With HISS, we obtain for AlCo₂Si (Fm-3m) (under biaxial strain of -0.8% in the (110) plane) an electronic density of states near the Fermi level (within about 0.2 eV) of 0.180 states/eV per atom, a spin polarization near EF of 23.21 %, a maximum local spin moment of 0.959 μ_B, an E_strained − E_unstrained of 2.022 meV/atom and a mean in-plane stress σ∥ (positive = tensile) of -3.805 GPa.
With HSE12s, we obtain for Ni₂SrAs₂ (I4/mmm) an atomic volume of 17.3 Å³/atom.
With MACE-MPA-0 (machine-learned potential), we obtain for PdCaSb₂O₆ (R3) (remark: without LO-TO splitting) a top zone-centre optical mode of 670 cm^-1.
With r2SCAN, we obtain for Sc₂S (P6₃/mmc) an electronic density of states near the Fermi level (within about 0.2 eV) of 1.611 states/eV per atom, an orientationally averaged unscreened plasma frequency of 3.227 eV, an intraband plasma energy for polarisation parallel to the basal plane of 2.902 eV, an intraband plasma energy for polarisation parallel to the c axis of 3.795 eV, a directionally averaged resistivity–mean free path product of 10.68 10⁻¹⁶ Ω m² and a basal-plane ρλ of 13.29 10⁻¹⁶ Ω m².
With PET-OMat-S (machine-learned potential), we obtain for Mo₅W₂Ta (I4/mmm) a polycrystalline shear modulus in the Voigt-Reuss-Hill approximation of 114.4 GPa, a Young's modulus (Voigt–Reuss–Hill average) of 298.8 GPa, an elastic stiffness constant C11 of 443.9 GPa, an elastic stiffness constant C12 of 161.4 GPa, an elastic stiffness constant C13 of 161.7 GPa and an elastic stiffness constant C33 of 444.1 GPa.
Calculations on Nb4InGa (C2/m) with LDA yield an electronic density of states near the Fermi level (within about 0.2 eV) of 0.965 states/eV per atom.
Calculations on α-Co (P6₃/mmc) with TASK yield an electronic density of states near the Fermi level (within about 0.4 eV) of 0.768 states/eV per atom, a spin polarization near EF of -70.90 % and a maximum local spin moment of 1.775 μ_B. In the lab, it shows an ordered moment of 1.71 μB (powder, for Co).
Calculations on In₄BSb₅ (Imm2) (under biaxial strain of -0.5% in the (001) plane) with PBEsol yield an atomic volume of 30.4 Å³/atom.
Calculations on BaScIn2 (P4/mmm) with PET-OMAD-S (machine-learned potential) yield a lowest optical phonon frequency at Γ (imaginary shown as negative) of 72.42 cm^-1.
Calculations on InYN₂ (P3m1) with PET-OMat-S (machine-learned potential) yield an elastic stiffness constant C44 of 42.78 GPa, a Poisson's ratio (Hill) of 0.343, a longitudinal sound velocity vl (polycrystalline) of 5.300 km s⁻¹, a vt (polycrystal) of 2.594 km s⁻¹ and an elastic Debye temperature θD of 336.3 K.
With PET-MAD-S 1.6 (machine-learned potential), we obtain for AuBa₂P (Fm-3m) a longitudinal sound velocity vl (polycrystalline) of 3.247 km s⁻¹, a vt (polycrystal) of 1.806 km s⁻¹ and an elastic Debye temperature θD of 191.6 K.
With PET-OMat-S (machine-learned potential), we obtain for BiGaPt₂Zr₂ (I-42d) a formation energy from the elements of -0.86 eV/atom.
With OFR2, we obtain for alpha-B (R-3m) (under biaxial strain of -1.2% in the (0001) plane) an E_strained − E_unstrained of 3.974 meV/atom and a mean in-plane stress σ∥ (positive = tensile) of -7.021 GPa.
With PBEsol, we obtain for ordered Hf₀.₅Zr₀.₅O₂ (I4₁/a) an atomic volume of 11.0 Å³/atom.
With PBEsol, we obtain for CuNi₄Hf (F-43m) a lowest optical phonon frequency at Γ (imaginary shown as negative) of 115.1 cm^-1, a λe-ph of 0.170 and an electron mean free path at 300 K of 8.430 nm.
With LDA, we obtain for Al₂MgSe₂S₂ (P2) an atomic volume of 22.5 Å³/atom.